{"formula": "LaNdH6", "sg": "#166", "xc": "DFT (LDA)", "density of states N(E) averaged over approximately E_F ± 0.4 eV [states/eV per atom]": 0.828, "spin polarization near the Fermi level [%]": 97.24, "max. atomic spin moment m_s [μ_B]": 2.946}
{"formula": "ScBiO2S", "sg": "#63", "xc": "HSEsol", "theoretical E_g [eV]": 2.29}
{"formula": "Bi3Te2S", "sg": "#164", "case": "neutral interstitial sulfur (S_i), calculated in a cell of 36 atoms", "xc": "PBE+D3(BJ)", "theoretical gap between the highest occupied and lowest unoccupied levels [eV]": 0.000}
{"formula": "MgBi2TiO6", "sg": "R-3", "case": "(11-20) surface, 11.3 Å film", "xc": "PBE+rVV10L", "electron affinity [eV]": 3.72}
{"formula": "wurtzite aluminum nitride", "sg": "#186", "xc": "PET-OMat-S (machine-learned potential)", "volume per atom [Å3/atom]": 10.6, "experimental value": "volume = 10.43 Å³/atom (diffraction)"}
{"formula": "CuP2", "sg": "P21/c", "case": "(001) surface, 13.7 Å film", "xc": "DFT-PBEsol", "mean nearest-neighbour (NN) spacing [Å]": 2.208, "vertical distance between the film's topmost and bottommost nuclei [Å]": 12.59, "minimum interatomic distance [Å]": 2.167}
{"formula": "tungsten disulfide", "case": "neutral sulfur on the tungsten site (S_W) in a sheet, calculated in a cell of 36 atoms", "xc": "DFT-HSE06", "theoretical gap between the highest occupied and lowest unoccupied levels [eV]": 0.874}
{"formula": "beta-diniobium nitride(10-10) surface", "sg": "#162", "case": "9.1 Å thin film", "xc": "DFT-PBEsol", "mean nearest-neighbour (NN) spacing [Å]": 2.093, "vertical distance between the film's topmost and bottommost nuclei [Å]": 7.583, "minimum interatomic distance [Å]": 2.003}